Simulation summary

Compound & Symmetry & Case & Method & Result & observed \\
\hline
ordered CsCl0.2I0.8 & Immm, orthorhombic & - & HSE06 & a-axis lattice constant 5.383 Å; unit-cell edge length b 7.708 Å; unit-cell parameter c 27.19 Å; ρ_calc 3.555 g/cm3; average distance from each atom to its closest neighbor 3.771 Å; average nearest-neighbor distance around Cs (CN = 6) 3.839 Å & - \\
ordered In0.5Ga0.25Al0.25Sb0.75As0.25 & P1, triclinic & biaxial ε∥ = -2%, (001) plane & r2SCAN & a-axis lattice constant 6.119 Å; unit-cell edge length b 6.121 Å; unit-cell parameter c 7.647 Å; ρ_calc 5.375 g/cm3; average distance from each atom to its closest neighbor 2.580 Å; shortest Al nearest-neighbour distance 2.467 Å & - \\
Na2YBiTe3Se & Pm, monoclinic & biaxial ε∥ = +1%, (010) plane & r2SCAN & a-axis lattice constant 7.725 Å; unit-cell edge length b 4.343 Å; unit-cell parameter c 7.915 Å; ρ_calc 5.323 g/cm3; average distance from each atom to its closest neighbor 3.037 Å; shortest Bi nearest-neighbour distance 3.029 Å & - \\
Cs4BeP2 & R-3m, rhombohedral & - & r2SCAN & a-axis lattice constant 6.108 Å; unit-cell parameter c 26.55 Å; ρ_calc 3.498 g/cm3; average distance from each atom to its closest neighbor 2.915 Å & - \\
PdTl2F6 & Fm-3m & - & r2SCAN & a-axis lattice constant 8.546 Å; ρ_calc 6.697 g/cm3; average distance from each atom to its closest neighbor 2.165 Å; shortest F nearest-neighbour distance 1.919 Å; maximum first-shell bond length around fluorine 1.919 Å & - \\
Cu2CdGeSSe3 & Cm & at 4 GPa & r2SCAN & a-axis lattice constant 7.928 Å; unit-cell edge length b 7.953 Å; unit-cell parameter c 6.630 Å; ρ_calc 5.725 g/cm3; average distance from each atom to its closest neighbor 2.317 Å; shortest S nearest-neighbour distance 2.226 Å & - \\
SrZrO2S & P4mm, tetragonal & - & r2SCAN & a-axis lattice constant 3.993 Å; unit-cell parameter c 5.813 Å; ρ_calc 4.351 g/cm3; average distance from each atom to its closest neighbor 2.249 Å & - \\
CaClI & C2/m, monoclinic & - & HSE06+D3 & a-axis lattice constant 14.39 Å; unit-cell edge length b 4.335 Å; unit-cell parameter c 7.422 Å; ρ_calc 3.122 g/cm3; average distance from each atom to its closest neighbor 2.877 Å; conventional-cell β 111.5 ° & - \\
ordered Zn0.5Hg0.5Se0.5Te0.5 & P3m1, trigonal & biaxial ε∥ = +1.5%, (001) plane & r2SCAN & a-axis lattice constant 4.387 Å; unit-cell parameter c 14.17 Å; ρ_calc 6.645 g/cm3; average distance from each atom to its closest neighbor 2.603 Å; shortest Se nearest-neighbour distance 2.451 Å; maximum first-shell bond length around selenium 2.696 Å & - \\
Ta2NbN3 & Ima2, orthorhombic & - & r2SCAN & a-axis lattice constant 5.822 Å; unit-cell edge length b 9.024 Å; unit-cell parameter c 5.212 Å; ρ_calc 12.05 g/cm3; average distance from each atom to its closest neighbor 2.079 Å & - \\
AsAt3 & R-3, rhombohedral & 6 GPa & HSE06+D3 & a-axis lattice constant 6.865 Å; unit-cell parameter c 18.90 Å; ρ_calc 9.104 g/cm3; average distance from each atom to its closest neighbor 2.824 Å; shortest At nearest-neighbour distance 2.824 Å; maximum first-shell bond length around astatine 2.908 Å & - \\
AlB2-type yttrium diboride & - & - & r2SCAN & a-axis lattice constant 3.299 Å; unit-cell parameter c 3.865 Å; ρ_calc 5.037 g/cm3; average distance from each atom to its closest neighbor 2.174 Å; average nearest-neighbor distance around B (CN = 3) 1.905 Å & a = 3.3 Å (AlB2 type), density = 5.07 g/cm³ (AlB2 type, X-ray density) \\
BaYSe2F & P4/mmm & -3% biaxial strain in the (001) plane & r2SCAN & a-axis lattice constant 5.420 Å; unit-cell parameter c 4.389 Å; ρ_calc 5.192 g/cm3; average distance from each atom to its closest neighbor 2.659 Å; shortest Y nearest-neighbour distance 2.194 Å; maximum first-shell bond length around yttrium 2.194 Å & - \\
MoNiCu2 & P4mm, tetragonal & - & PBEsol & a-axis lattice constant 2.588 Å; unit-cell parameter c 7.201 Å; ρ_calc 9.699 g/cm3; average distance from each atom to its closest neighbor 2.510 Å & - \\
FeCoAl2 & Fm-3m & at 5 GPa & r2SCAN & a-axis lattice constant 5.616 Å; ρ_calc 6.327 g/cm3; average distance from each atom to its closest neighbor 2.432 Å; shortest Fe nearest-neighbour distance 2.432 Å; maximum first-shell bond length around iron 2.432 Å; ΔV/V -2.372 % & - \\
Co2Fe & C2/c, monoclinic & - & PBEsol & a-axis lattice constant 7.325 Å; unit-cell edge length b 4.308 Å; unit-cell parameter c 4.759 Å; ρ_calc 8.996 g/cm3; average distance from each atom to its closest neighbor 2.441 Å; conventional-cell β 121.4 ° & - \\
HgGeSe & Pmn21, orthorhombic & - & PBEsol & a-axis lattice constant 3.791 Å; unit-cell edge length b 7.096 Å; unit-cell parameter c 5.541 Å; ρ_calc 7.846 g/cm3; average distance from each atom to its closest neighbor 2.723 Å; average nearest-neighbor distance around Ge (CN = 3) 2.598 Å & - \\
ordered BaS0.25Se0.75 & R-3m, rhombohedral & - & r2SCAN & a-axis lattice constant 4.660 Å; unit-cell parameter c 45.67 Å; ρ_calc 4.747 g/cm3; average distance from each atom to its closest neighbor 3.287 Å & - \\
Ag2NiO2 & R-3m, rhombohedral & - & PBEsol & a-axis lattice constant 2.861 Å; unit-cell parameter c 24.80 Å; ρ_calc 8.685 g/cm3; average distance from each atom to its closest neighbor 2.195 Å & a = 2.919, c = 24.031 Å (diffraction) \\
ordered In0.25Ga0.75Te0.75S0.25 & P3m1, trigonal & biaxial ε∥ = -2%, (0001) plane & r²SCAN+D3(BJ) & a-axis lattice constant 3.946 Å; unit-cell parameter c 16.98 Å; ρ_calc 5.358 g/cm3; average distance from each atom to its closest neighbor 2.552 Å; shortest S nearest-neighbour distance 2.541 Å; maximum first-shell bond length around sulfur 2.541 Å & - \\
CaAu3Ga2 & Cmmm, orthorhombic & - & r2SCAN & a-axis lattice constant 5.330 Å; unit-cell edge length b 9.787 Å; unit-cell parameter c 4.461 Å; ρ_calc 10.99 g/cm3; average distance from each atom to its closest neighbor 2.769 Å; average nearest-neighbor distance around Au (CN = 8) 2.807 Å & - \\
tetrapalladium sulfide (Pd4S) & P-421c, tetragonal & +1% uniaxial strain parallel to [110] & r2SCAN & a-axis lattice constant 5.167 Å; unit-cell parameter c 5.592 Å; ρ_calc 10.18 g/cm3; average distance from each atom to its closest neighbor 2.350 Å; shortest Pd nearest-neighbour distance 2.343 Å; maximum first-shell bond length around palladium 2.489 Å & unstrained Pd4S (P-421c): density = 10.27 g/cm³ (single crystal, 298 K); unstrained Pd4S (tetragonal, Pd4Se type, P-421c): a = 5.115, c = 5.59 Å \\
ordered Sc0.2Al0.4Ga0.4N & R3m, rhombohedral & - & r2SCAN & a-axis lattice constant 3.190 Å; unit-cell parameter c 39.42 Å; ρ_calc 4.423 g/cm3; average distance from each atom to its closest neighbor 1.932 Å & - \\
Hf4RhIn & P4/mmm & +2.4% biaxial strain in the (001) plane & r2SCAN & a-axis lattice constant 3.330 Å; unit-cell parameter c 11.11 Å; ρ_calc 12.56 g/cm3; average distance from each atom to its closest neighbor 2.961 Å; shortest Hf nearest-neighbour distance 2.851 Å; maximum first-shell bond length around hafnium 3.330 Å & - \\